Calculated properties

| Compound | Symmetry | Case | measured | Functional | Remark | Result |
|---|---|---|---|---|---|---|
| Bi2NiRuHf2 | I-42d | - | - | r²SCAN | - | electron effective mass 0.58 m_e |
| HfV6Mn2 | C2/m | - | - | GGA-PBEsol | - | elastic Debye temperature 360.5 K |
| IrTi3 | Fm-3m | - | - | r2SCAN+SOC | not the ground state | density of states within about 0.2 eV of the Fermi level 0.666 states/eV per atom; largest spin moment on one atom 1.363 μB; largest orbital moment on one atom, in size 0.043 μB; energy relative to the Pm-3n structure -5.81 meV/atom |
| TaLa2LiO6 | P21/c | pressure: 12 GPa | - | r²SCAN | - | computed band gap 4.4 eV |
| Al4PAsSb2 | Cm | +3% uniaxial strain along [001], other dimensions held | - | GGA-PBEsol | - | energy relative to the unstrained cell 7.855 meV/atom; uniaxial stress, positive in tension 3.321 GPa |
| PtCo3V2 | C2 | - | - | r²SCAN | doubtful | volume 12 Å³/atom |
| 21R-silicon carbide | - | pressure: 2 GPa | SiC (21R, R3m) at ambient pressure: band gap = 2.86 eV (4.2 K, indirect, exciton gap (exciton binding energy not added)) | revTPSS | - | computed band gap 1.7 eV |
| C4H4N8O2 | P21/c | pressure: 6 GPa | C4H4N8O2 (P21/c) at ambient pressure: volume = 10.03 Å³/atom (153 K, diffraction) | rVV10 | - | volume 8 Å³/atom |